Computed values

Ga₃Al₂As₄Sb (R3m, #160); PET-MAD-S 1.6 (machine-learned potential) (remark: without LO-TO splitting); highest Γ-point phonon frequency 378 1/cm
SiGe (Imm2, #44), ε_biax = -0.75% in the (100) plane; GFN1-xTB (tight binding) (remark: without LO-TO splitting); highest Γ-point phonon frequency 420 1/cm; vs experiment: Si0.5Ge0.5 (diamond-type random alloy, Fd-3m): highest zone-centre phonon = 490 cm⁻¹ (film, 300 K, Raman scattering)
Rb₂PdTe₂ (Immm, #71), (001)-plane biaxial strain: +3%, cell clamped out of plane; DFT (LDA) (remark: without LO-TO splitting); highest Γ-point phonon frequency 193 1/cm
α-CuAlCl₄, [001] axis strained uniaxially by +1%; DFT-PBEsol (remark: without LO-TO splitting); highest Γ-point phonon frequency 501 1/cm
BN (F4̄3m, #216); DFT-PBE (remark: without LO-TO splitting); highest Γ-point phonon frequency 1026 1/cm; vs experiment: highest zone-centre phonon = 1056 cm⁻¹ (zinc blende (cubic), Raman scattering)
α-cristobalite SiO2 (P41212), at 1.5 GPa; DFT-PBEsol (remark: without LO-TO splitting); highest Γ-point phonon frequency 1159 1/cm; vs experiment: SiO2 (P41212) at ambient pressure: highest zone-centre phonon = 1196 cm⁻¹ (powder, infrared spectroscopy)
wurtzite InN, ε_biax = -1.5% in the (112̄0) plane; GFN1-xTB (tight binding) (remark: without LO-TO splitting); highest Γ-point phonon frequency 440 1/cm; vs experiment: InN (F-43m): highest zone-centre phonon = 457 cm⁻¹ (film, Raman scattering)
LuGa2AlO6 (R3); DFT-PBE (remark: without LO-TO splitting); highest Γ-point phonon frequency 657 1/cm
Fe₂Co₃Ni₃ (Pmmm, #47); SevenNet-0 (machine-learned potential) (remark: without LO-TO splitting); highest Γ-point phonon frequency 261 1/cm
Li₄CaSe₂I₂ (P4/mmm, #123), at the lattice parameters of Li₄SrSe₂I₂; DFT-PBEsol (remark: without LO-TO splitting); highest Γ-point phonon frequency 406 1/cm
MoP (P-6m2), -1.5% biaxial strain in the (0001) plane; CHGNet 0.3.0 (machine-learned potential) (remark: without LO-TO splitting); highest Γ-point phonon frequency 259 1/cm; vs experiment: unstrained MoP (P-6m2): highest zone-centre phonon = 409 cm⁻¹ (single crystal, Raman at room temperature)
MgZnO2 (Pmc21); rigid-ion Morse (force field) (remark: without LO-TO splitting); highest Γ-point phonon frequency 641 1/cm
In₃AsSb₂ (Imm2, #44), [100] axis strained uniaxially by -0.75%; DFT-PBEsol (remark: without LO-TO splitting); highest Γ-point phonon frequency 209 1/cm
Sn₂BiNbO₆ (P4/mmm, #123); MACE-MPA-0 (machine-learned potential) (remark: without LO-TO splitting); highest Γ-point phonon frequency 725 1/cm
WMoSe4 (P-6m2); rev-vdW-DF2 (remark: without LO-TO splitting); highest Γ-point phonon frequency 344 1/cm
In₃P₂As (Imm2, #44); DFT-PBE (remark: without LO-TO splitting); highest Γ-point phonon frequency 311 1/cm
V₂MnCoAs₂ (R3m, #160); MACE-MPA-0 (machine-learned potential) (remark: without LO-TO splitting); highest Γ-point phonon frequency 261 1/cm
InLiSe (C2/m, #12); MACE-MPA-0 (machine-learned potential) (remark: without LO-TO splitting); highest Γ-point phonon frequency 498 1/cm
2H-PbI₂, ε_biax = -1.5% in the (0001) plane; PBE+D3(BJ) (remark: without LO-TO splitting); highest Γ-point phonon frequency 116 1/cm; vs experiment: PbI2 (P-3m1): highest zone-centre phonon = 93.97 cm⁻¹ (film, Raman spectroscopy)
InGa3Te4 (P3m1), on the lattice of InGa3Se4; PBE+D3(BJ) (remark: without LO-TO splitting); highest Γ-point phonon frequency 320 1/cm
HfSnS₄ (P3̄m1, #164); PBE+D3(BJ) (remark: without LO-TO splitting); highest Γ-point phonon frequency 356 1/cm
Rb₂PbClF₆ (Fm3̄m, #225); DFT-PBEsol (remark: without LO-TO splitting); highest Γ-point phonon frequency 451 1/cm
SnBi (I4̄m2, #119), ε_biax = +3.6% in the (100) plane; DFT-PBEsol (remark: without LO-TO splitting); highest Γ-point phonon frequency 85 1/cm
MoWSe₆ (P4mm, #99); PET-OMAD-S (machine-learned potential) (remark: doubtful: it relaxed to a cell whose proportions differ from the given one's by over 8%; without LO-TO splitting); highest Γ-point phonon frequency 359 1/cm
Ge₂Si (I4̄m2, #119), ε_biax = +1% in the (110) plane; DFT-PBEsol (remark: without LO-TO splitting); highest Γ-point phonon frequency 396 1/cm
RhAl (P6̄m2, #187); revPBE (remark: without LO-TO splitting); highest Γ-point phonon frequency 348 1/cm
InAuP2 (P-4m2), on the lattice of InGaP2; PET-MAD-S 1.6 (machine-learned potential) (remark: without LO-TO splitting); highest Γ-point phonon frequency 298 1/cm
delta-TiH2 (Fm-3m); DFT-PBEsol (remark: without LO-TO splitting); highest Γ-point phonon frequency 1313 1/cm
CrTi₂N₃ (P3̄m1, #164); MACE-MPA-0 (machine-learned potential) (remark: without LO-TO splitting); highest Γ-point phonon frequency 543 1/cm
Au₃Bi₂PS₆ (P3̄m1, #164); MACE-MPA-0 (machine-learned potential) (remark: without LO-TO splitting); highest Γ-point phonon frequency 242 1/cm
MoSSe, sheet; DFT (LDA) (remark: without LO-TO splitting); highest Γ-point phonon frequency 447 1/cm
CuAu₃ (Pm3̄m, #221); EAM (force field) (remark: without LO-TO splitting); highest Γ-point phonon frequency 155 1/cm